MnSnTa2O8 in C2/m, spins alternating (001) planes | vdW-DF-cx | volume 14.0 Å³/atom
monoclinic ZrTi2CrC4 in C2/m, monoclinic, (001)-plane biaxial strain: -0.5% | PET-OMat-S (machine-learned potential) | volume 10.4 Å³/atom
thortveitite-type Cd2As2O7 in C2/m, -0.75% biaxial strain in the (001) plane | LDA | volume 13.3 Å³/atom [observed: unstrained Cd2As2O7 (C2/m): volume 13.55 Å³/atom (293 K, diffraction)]
tetragonal HgAlGaSe4 in I-4, tetragonal | PET-MAD-S 1.6 (machine-learned potential) | volume 26.2 Å³/atom
tetragonal CsScF4 in I-4m2, tetragonal | RPBE (remark: doubtful: it relaxed to a cell whose proportions differ from the given one's by over 8%) | volume 25.1 Å³/atom
rhombohedral La2GeI2 in R-3m, rhombohedral | MACE-MPA-0+D3(BJ) (machine-learned potential) | volume 36.1 Å³/atom [observed: volume 37.51 Å³/atom (diffraction)]
Ga5AlN6 in Cm, at 7.5 GPa | GFN1-xTB (tight binding) | volume 12.0 Å³/atom
orthorhombic SnAsGe2 in Pmm2, orthorhombic | PET-OMAD-S (machine-learned potential) | volume 20.9 Å³/atom
orthorhombic ordered In0.5Ga0.5As0.5Sb0.5 in Pmm2, orthorhombic | PET-OMAD-S (machine-learned potential) | volume 28.4 Å³/atom
hexagonal zinc tin nitride in P-6m2, hexagonal | PBE+D3(BJ) | volume 14.9 Å³/atom
WC-type niobium mononitride | r2SCAN+rVV10 | volume 11.0 Å³/atom [observed: volume 10.44 Å³/atom (diffraction)]
Cu5CoSn2 in Pmm2 | MACE-MPA-0 (machine-learned potential) | volume 14.1 Å³/atom
γ-tellurium dioxide | PBE | volume 16.8 Å³/atom [observed: volume 15.23 Å³/atom (diffraction)]
InS in P63/mmc | rev-vdW-DF2 | volume 27.0 Å³/atom [observed: InS (Pnnm): volume 23.29 Å³/atom (diffraction)]
half-Heusler hafnium nickel tin in F-43m, cubic | PET-OMat-S (machine-learned potential) | volume 18.9 Å³/atom [observed: volume 18.77 Å³/atom (diffraction)]
HgZnS2 in P3m1, -3% uniaxial strain along [11-20] | SevenNet-l3i5 (machine-learned potential) | volume 23.3 Å³/atom
LuPb2NbO6 in P4/mmm | MACE-MPA-0 (machine-learned potential) | volume 14.7 Å³/atom
rock-salt silicon carbide in Fm-3m, cubic, (001)-plane biaxial strain: +2% | PET-MAD-S 1.6 (machine-learned potential) | volume 8.4 Å³/atom [observed: unstrained SiC (R3m): volume 10.36 Å³/atom (diffraction)]
tetragonal TiMoN in I41md, tetragonal, (001)-plane biaxial strain: -1.6% | PBE | volume 12.1 Å³/atom
monoclinic LiV2O4 in P21/m, monoclinic, -3% [001] uniaxial strain | SevenNet-l3i5 (machine-learned potential) | volume 11.6 Å³/atom [observed: unstrained LiV2O4 (Fd-3m): volume 10.00 Å³/atom (295 K, diffraction)]
rhombohedral Ta5W2C7 in R-3m, rhombohedral | PBE | volume 11.0 Å³/atom
triclinic ordered LiInSi0.5Ge1.5O6 in P1, triclinic | MACE-MPA-0 (machine-learned potential) | volume 12.4 Å³/atom
monoclinic BAl3As4 in Pm, monoclinic | GFN1-xTB (tight binding) | volume 19.3 Å³/atom
hexagonal TiWCP in P-6m2, hexagonal, +0.5% [0001] uniaxial strain | PET-MAD-S 1.6 (machine-learned potential) | volume 12.4 Å³/atom